Simulation summary

PbFCl-type ZrOS, (001) plane strained biaxially by +2% | SevenNet-l3i5 (machine-learned potential) | volume: 14 Å³ per atom [measured: unstrained ZrOS (P213): volume 15.40 Å³/atom (diffraction)]
Mo4S5Se3 (No. 156) | GFN1-xTB (tight binding) (remark: doubtful: it relaxed to a cell whose proportions differ from the given one's by over 8%) | volume: 19 Å³ per atom
WMoS2Se2, 2D sheet | LDA | theoretical band gap: 1.5 eV
TiCrS2 (No. 164) | BLYP | formation energy: -1.0 eV per atom
GaAl3N4 (No. 8) | B3LYP | theoretical band gap: 5.4 eV [measured: Al0.75Ga0.25N (alloy, wurtzite, P63mc): band gap 5.25 eV (film, 300 K, deep-UV photoluminescence)]
AgScO2 (P63/mmc) | HSEsol | theoretical band gap: 3.6 eV [measured: AgScO2 (R-3m): optical gap 3.8 eV (powder, diffuse reflectance)]
Mg3Zn5O8 (No. 156), (11-20) plane strained biaxially by +1% | PBEsol | volume: 12 Å³ per atom
Ga4AsSb3 (Amm2) | PBEsol | lattice constant a: 4.245 Å | lattice constant b: 8.491 Å | lattice constant c: 12.01 Å | density: 5.519 g/cm³ | mean distance to the nearest neighbour: 2.555 Å
MgZn5O6 (No. 146), pressure: 6 GPa | rigid-ion Morse (force field) | volume: 11 Å³ per atom
LiZnPS4 (No. 82) | PBEsol | lattice constant a: 5.743 Å | lattice constant c: 8.876 Å | density: 2.627 g/cm³ | mean distance to the nearest neighbour: 2.148 Å [measured: a = 5.738, c = 8.914 Å (diffraction)]
Pt3Fe (No. 221), at the lattice parameters of Ni3Fe | MACE-MPA-0 (machine-learned potential) | shear modulus (Hill average): 346.0 GPa | Young's modulus (Hill average): 919.2 GPa | elastic constant C11: 1219 GPa | elastic constant C12: 728.5 GPa | elastic constant C44: 436.0 GPa | Poisson's ratio (Hill average): 0.328
ZrPtS2Se2 (P3m1) | HSE06 | theoretical smallest direct gap: 1.190 eV
Li2NdMn3 (No. 191) | PBE | volume: 18 Å³ per atom
MgAl (No. 166) | MACE-MPA-0 (machine-learned potential) | volume: 20 Å³ per atom
Ru4RhCo3 (No. 25), (001) plane strained biaxially by +1% | PBEsol (remark: doubtful) | net magnetic moment: 0.3 μB per atom
Sc2O3 (No. 160) | r2SCAN | mean electron effective mass: 0.85 electron masses
O3-NaCoO2 (No. 166) | GW (G0W0@PBEsol) | theoretical smallest direct gap: 1.792 eV
PtTe2 (P-3m1), +1% uniaxial strain along [0001] | rev-vdW-DF2 (remark: without LO-TO splitting) | highest zone-center phonon frequency: 164 cm⁻¹
Fe3N4 (Fd-3m) | PBEsol | volume: 9 Å³ per atom
CoCuAl2 (No. 123) | PBE | lowest optical phonon at the zone centre (negative if imaginary): 149.5 cm⁻¹
Ta3Nb2N5 (No. 38), (001) in-plane biaxial strain of +1%, no out-of-plane cell relaxation | PBEsol | density of states within about 0.2 eV of the Fermi level: 0.058 states/eV per atom | energy relative to the unstrained cell: 5.814 meV/atom | mean in-plane stress, positive in tension: 8.547 GPa
TaSbO5 (No. 1), ordering with P1 symmetry, 33% of pairs unlike | PBE | theoretical band gap: 2.0 eV
CuGeO2 (No. 129) | rev-vdW-DF2 | theoretical band gap: 0.0 eV
MgPbCl2Br2 (No. 8) | PBE+D3(BJ) | formation energy: -1.5 eV per atom